At the DFT-PBEsol level, ordered Cd0.5Zn0.5WO4 (P2) (remark: doubtful) shows an electron effective mass m* of 1.81 m₀.
At the revPBE level, Ba2Mn3As2O2 (I-4m2) (uniaxially strained by -1% along [110]) shows a magnetic moment of 0.48 μB/atom.
At the DFT-PBE level, InScO3 (C2/m) (constrained to the InGaO3 lattice) shows a mean distance to the closest neighbouring atom of 2.024 Å and a Sc-site bond length averaged over the 6 nearest neighbours of 2.122 Å.
According to DFT-PBE, ScIn2N3 (Cmc21) has an atomic volume of 15.5 Å³ per atom.
According to DFT-PBE, Mg2Zn2SeTe3 (Pmm2) has an atomic volume of 30.2 Å³ per atom.
According to DFT-r2SCAN, SnGe3Se2Te2 (C2/m) (remark: doubtful: it includes the strain energy of another functional's geometry) has a formation enthalpy of -0.11 eV per atom.
At the MACE-MPA-0 (machine-learned potential) level, Pb2HfTaO6 (Fm-3m) shows a Voigt–Reuss–Hill shear modulus of 60.70 GPa, a Hill-averaged Young's modulus of 161.5 GPa, an elastic stiffness coefficient c11 of 276.5 GPa, an elastic stiffness coefficient c12 of 99.04 GPa, an elastic stiffness coefficient c44 of 46.89 GPa and a Poisson's ratio (Hill) of 0.330.
According to DFT-PBEsol, Ba3Pb3Ta4S16 (C2/m) has a formation enthalpy of -1.07 eV per atom.
At the DFT-PBEsol level, Cs2Ni3P2I2 (Fmm2) shows an a of 6.302 Å, a b lattice parameter of 14.94 Å, a unit cell dimension c of 10.87 Å, a calculated density of 4.917 g/cm3, a mean distance to the closest neighbouring atom of 2.589 Å and a minimum first-shell distance around Cs of 3.610 Å.
According to rigid-ion Morse (force field), BaSrTi2O6 (P4mm) (-1.5% biaxial strain in the (001) plane) (remark: doubtful) has an atomic volume of 12.3 Å³ per atom.
Experiment gives PdSi (Pnma) at ambient pressure a volume of 14.65 Å³/atom (diffraction). According to PET-OMat-S (machine-learned potential), PdSi (F-43m) (at a pressure of 12 GPa) has an atomic volume of 18.3 Å³ per atom.
At the DFT-PBE level, K2MnPI (Ima2) (AFM, alternating (110) planes) shows an atomic volume of 33.5 Å³ per atom.
According to PET-OMAD-S (machine-learned potential), Zn3PbSSe2Te (Pm) (remark: without LO-TO splitting) has a top zone-centre optical mode of 314 cm^-1.
According to RPBE, Cs2Zn3GeAs4 (C222) has a DOS within ~0.2 eV of EF of 0.109 states/eV per atom.
According to DFT-PBE, ordered Hf0.5Zr0.5N (P4/mmm) has a bulk modulus B0 of 260 GPa.
At the DFT-PBE level, PrGa2Al2 (I4/mmm) shows a magnetic moment of 0.48 μB/atom.
At the DFT-PBEsol level, CaZrPd2Pb (Cmmm) (at a pressure of 2 GPa) shows a DOS within ~0.2 eV of EF of 0.505 states/eV per atom.
In experiments on LuAu (Pm-3m), the volume is 21.35 Å³/atom (diffraction). At the WC level, B2 LuAu shows an atomic volume of 21.1 Å³ per atom.
At the SevenNet-l3i5 (machine-learned potential) level, Sc2InAlO6 (R3) (R3 order with 46% unlike pairs) shows an atomic volume of 11.3 Å³ per atom.
At the PBE+D3 level, cubic Li2S shows a softest optical mode frequency at q = 0 (negative if unstable) of 353.0 cm^-1.
At the DFT-PBE level, Be3ZnO4 (I-42m) shows an atomic volume of 8.1 Å³ per atom.
According to MACE-MPA-0 (machine-learned potential), Sr2LaNbO6 (P4/mmm) has an atomic volume of 16.5 Å³ per atom.
At the DFT-PBE level, ordered InP0.5Sb0.5 (R3m) (at a pressure of 1 GPa) shows an atomic volume of 30.6 Å³ per atom.
At the PET-MAD-S 1.6 (machine-learned potential) level, SiGe (R3m) (+2.4% biaxial strain in the (0001) plane) shows a softest optical mode frequency at q = 0 (negative if unstable) of 103.8 cm^-1.
In experiments on unstrained ZnS (2H, P63mc), the band gap is 3.91 eV (2 K, gap at Gamma). According to GW (G0W0@PBEsol), wurtzite ZnS (P63mc) (uniaxially strained by +0.75% along [0001]) has a calculated minimum direct band gap of 3.346 eV.
At the r2SCAN+rVV10 level, GeBiSbTe4 (R-3m) (at 2 GPa) shows an a of 4.243 Å, a unit cell dimension c of 81.42 Å, a calculated density of 7.171 g/cm3, a mean distance to the closest neighbouring atom of 2.978 Å, a minimum first-shell distance around Te of 2.948 Å and a maximum first-shell Te–neighbour separation r_max of 3.219 Å.
According to rev-vdW-DF2, Ni3GeO4 (Cm) (uniaxially strained by -2% along [001]) has an a of 4.273 Å, a b lattice parameter of 4.167 Å, a unit cell dimension c of 8.979 Å, a calculated density of 6.644 g/cm3, a mean distance to the closest neighbouring atom of 1.981 Å and a minimum first-shell distance around O of 1.941 Å.
According to DFT-PBEsol, ordered Si0.25Ge0.75C (P-43m) (-3% isotropic strain within the (111) plane) has a static dielectric constant κ of 10.6.
When Sn (I41/amd) is measured, the volume is 27.06 Å³/atom (298 K, diffraction). At the DFT-PBEsol level, R8 Sn shows an atomic volume of 30.2 Å³ per atom.
At the RPBE level, Cs2TlLaCl6 (Fm-3m) shows a direction-averaged hole mass mh (harmonic mean) of 0.644 m₀.
At the LAK level, NaSbS3 (R3c) shows a calculated E_gap of 0.63 eV.
Experiment gives unstrained LaRhO3 (Pnma) a band gap of 1.35 eV. At the DFT-PBE level, LaRhO3 (R-3c) (constrained to the LaCoO3 lattice) shows a calculated minimum direct band gap of 0.744 eV.